Simulation summary

Compound, Symmetry, Case, measured, Theory, Calculated band gap [eV]
Mg6PdTe35O78, P1, -, -, HSE06, 1.30
BaLaBiBeS5, P212121, -, -, r2SCAN+rVV10, 2.34
TlIn7N8, P3m1, -, -, HSE06, 0.43
NaMo3Se3, Pnma, -, -, r2SCAN+rVV10, 0.00
KYSiS4, P21, -, -, r2SCAN, 3.23
Ac5AgS4, P4/mmm, -, -, r2SCAN+rVV10, 0.00
Na2CdO2, C2/c, -, -, r2SCAN, 1.45
Ba3V6O17(O2), P1, -, -, evGW0, 4.70
layered perovskite distrontium titanate, -, -, "band gap = 3.5 eV (powder, UV-Vis against BaSO4)", r2SCAN, 2.43
Sc4In2O9, P-3c1, -, -, HSE06, 5.43
Pb2TiS4, Pbam, -, -, G0W0 with spin-orbit coupling, 1.28
inverse spinel dizinc stannate, P4122, -, -, DD-r2SCANH with spin-orbit coupling, 4.32
CaPbSiO5, C2/c, -, -, HSE06, 3.31
Pb26BeS27, R3m, -, -, HSE06, 0.98
Nb3Cu2Pb2, I4/mmm, -, -, r2SCAN, 0.00
Cs2Sc6S9, P-62m, treated as non-magnetic, -, r2SCAN+rVV10, 0.00
K3HgInS4, P212121, -, -, HSE06, 2.84
Ca5V3O13, P-6, -, -, DD-r2SCANH, 5.44
AgCdBeAlS4, Pc, -, -, HSE06, 3.37
Ni6CdZnB4, Cm, -, -, r2SCAN, 0.00
ZnGaAlSiN4, Pc, -, -, HSE06, 4.72
Li4Be3V3O12Cl, P-43n, -, -, r2SCANh, 5.07
CaCdSi2P4, Pc, -, -, r2SCAN, 1.48
Sc4TeS2, Cmcm, -, -, r2SCAN, 0.00
Ba4Al6O12(O2), R3m, -, -, HSE06, 4.62
tetragonal bismuthyl chloride, P4/nmm, -, band gap = 3.22 eV, HSE06, 3.58
Ca7BiGa16Se16S16, P2, -, -, r2SCANh, 1.80
Na3BiO4, P2/c, -, "band gap = 2.61 eV (monoclinic, powder)", HSE06, 2.59
Pt15MoS16, I-4, -, -, HSE06, 0.70
Cu2CdSiSe2S2, Pmn21, -, -, HSE06, 1.88
CsTlZnB2O5, P21/c, -, -, HSE06, 4.74
In3Se4, P-3m1, -, "In3Se4 (phase not stated): optical gap = 0.55 eV (approximate, self-doped n-type)", r2SCAN+rVV10, 0.00